Simulation summary

Crystal; Space group; Case; Theory; Volume [Å³ per atom]; experiment
Ba2BiTaO6; R-3; -1% uniaxial strain along [0001]; optB88-vdW; 16; -
orthorhombic ZrTi2Si2Ge; Cmmm, No. 65; under 5 GPa pressure; r2SCAN+rVV10; 15; -
corundum-type Ga2O3; -; under biaxial strain of -1.6% in the (0001) plane; DFT (PBEsol); 10; unstrained Ga2O3 (C2/m): volume 10.44 Å³/atom (273 K, diffraction)
rhombohedral ordered AlP0.5As0.5; R3m, No. 160; -; PET-OMat-S+D3(BJ) (machine-learned potential); 21; -
C54 TiGe2; -; -; DFT (PBEsol); 16; volume 15.97 Å³/atom (diffraction)
monoclinic ordered Hf0.5Ti0.5O2; Pc, No. 7; +1.2% [010] uniaxial strain; DFT (PBE); 11; -
cubic ordered Cd0.25Zn0.75Te; P-43m, No. 215; -; DFT (PBEsol); 29; -
trigonal Ga4N3As; P3m1, No. 156; -1.5% [1-100] uniaxial strain; DFT-LDA; 13; -
orthorhombic CsGaOS; Pmm2, No. 25; -; DFT (PBE); 24; -
monoclinic Ni3Al4; C2/m, No. 12; +1% [010] uniaxial strain; DFT (PBEsol); 14; -
zinc-blende SnC; F-43m; -; DFT-LDA; 15; -
SnO2; P6422; -; rev-vdW-DF2; 23; SnO2 (P42/mnm): volume 11.91 Å³/atom (diffraction)
hexagonal CrSi2; -; -; DFT (PBEsol); 12; volume 12.02 Å³/atom (diffraction)
cubic ordered Ba0.5Sr0.5TiO3; Fm-3m, No. 225; under biaxial strain of +1.5% in the (001) plane; DFT (PBEsol); 12; -
orthorhombic CuAuSn8; C222, No. 21; -; DFT (r2SCAN); 25; -
PtSi; P63/mmc; -; DFT (PBEsol); 16; PtSi (Pnma): volume 14.79 Å³/atom (diffraction)